DFT results

orthorhombic SiZrO4 (Cmmm) by PBEsol => lowest optical phonon at the zone centre (negative if imaginary) 118.0 cm⁻¹
chalcopyrite AgInSe2 by r²SCAN => volume 28 Å³ per atom [lab value: volume = 27.00 Å³/atom (diffraction)]
ordered Hf0.5Zr0.5SeTe0.75S0.25, ultrathin sheet, -1% uniaxial strain along a shortest lattice vector by CHGNet 0.3.0 (machine-learned potential) => energy relative to the unstrained cell 0.248 meV/atom, uniaxial stress, positive in tension -0.186 N/m
SiGe7 (P3m1) by Tersoff (force field) (remark: without LO-TO splitting) => highest zone-center phonon frequency 424 cm⁻¹
monoclinic KCrP2O7 (C2) by PBEsol => net magnetic moment 0.3 μB per atom
monoclinic Cu5In4Sn (Cm) by PBEsol => formation energy 0.1 eV per atom
Sr2HfSnO6 (C2/m) by LDA => mean electron effective mass 0.48 electron masses
tetragonal KFeF3 (I4/mcm) by PBEsol+U => net magnetic moment 0.8 μB per atom
rhombohedral Hf4NbN5 (R-3m) by rev-vdW-DF2 => density of states within about 0.2 eV of the Fermi level 0.302 states/eV per atom
cubic Y3ScCu4 (Im-3m), -1.5% biaxial strain in the (001) plane by PBE => density of states within about 0.2 eV of the Fermi level 0.650 states/eV per atom, energy relative to the unstrained cell 3.325 meV/atom, mean in-plane stress, positive in tension -1.791 GPa
cubic ordered Na0.75Li0.25Br (P-43m) by MACE-MPA-0 (machine-learned potential) => longitudinal speed of sound in a polycrystal 2.692 km/s, transverse speed of sound in a polycrystal 0.938 km/s, elastic Debye temperature 98.40 K
hexagonal ordered Sn1.5Si1.5P4 (P-6) by PET-OMat-S (machine-learned potential) => formation energy 0.2 eV per atom
tetragonal YNi2B2C (I4/mmm) by PBE => volume 11 Å³ per atom
tetragonal Fe7CoPtNi5 (P4mm) by WC => density of states within about 0.4 eV of the Fermi level 0.939 states/eV per atom, spin polarisation near the Fermi level -28.90 %, largest spin moment on one atom 2.633 μB
trigonal TaSn2S3Se3 (P3m1), at 0.5 GPa by PBE+D3(BJ) => density of states within about 0.2 eV of the Fermi level 0.240 states/eV per atom
TaMoS2Se2 (P3m1) by PBE+D3(BJ) => density 7.159 g/cm³, mean distance to the nearest neighbour 2.476 Å, lattice constant a 3.290 Å, lattice constant c 12.35 Å, mean distance from the Ta site to its 6 nearest neighbours 2.516 Å
WC-type MoC, at 9 GPa by RPBE => volume 10 Å³ per atom
Ag3Cu3N2 (P-4m2), -0.75% uniaxial strain along [110] by PET-OMat-S (machine-learned potential) => energy relative to the unstrained cell 0.117 meV/atom, uniaxial stress, positive in tension -0.300 GPa
rhombohedral In4NPAs2 (R3m) by PET-OMat-S (machine-learned potential) => volume 25 Å³ per atom
Zn2PI, ultrathin sheet by HSE06@PBE => calculated smallest direct gap 2.124 eV
orthorhombic ordered Ge0.25Si0.75 (Imm2), +1.5% biaxial strain in the (010) plane by PBEsol => energy relative to the unstrained cell 6.000 meV/atom, mean in-plane stress, positive in tension 3.035 GPa
monoclinic Ta2Nb2TiC5 (Cm), -1.2% biaxial strain in the (010) plane by PBE => lattice constant a 10.33 Å, lattice constant b 3.172 Å, lattice constant c 7.626 Å, density 10.02 g/cm³, mean distance to the nearest neighbour 2.180 Å, shortest distance from Nb to its first shell of neighbours 2.176 Å
spinel CdCr2S4, +2.25% biaxial strain in the (001) plane by PBE (remark: without LO-TO splitting) => highest zone-center phonon frequency 357 cm⁻¹ [lab value: unstrained CdCr2S4 (cubic spinel, Fd-3m): highest zone-centre phonon = 396 cm⁻¹ (single crystal, Raman scattering)]
In5Sb4As (R3m), -3% uniaxial strain along [0001] by PBEsol => density of states within about 0.2 eV of the Fermi level 0.040 states/eV per atom, energy relative to the unstrained cell 6.561 meV/atom, uniaxial stress, positive in tension -2.061 GPa